- ordered Ga0.5Al0.5N (space group P2/m): PET-OMat-S (machine-learned potential) volume 12.1 Å³ per atom
- InGa4ScN6 (space group P3m1): MACE-MPA-0 (machine-learned potential) volume 12.8 Å³ per atom
- Au2PbSb2 (space group Cmcm): PBE volume 32.1 Å³ per atom
- orthorhombic yttrium monoaluminate: MACE-MPA-0 (machine-learned potential) volume 10.5 Å³ per atom; vs experiment: YAlO3 (P63/mmc): volume = 12.34 Å³/atom (diffraction)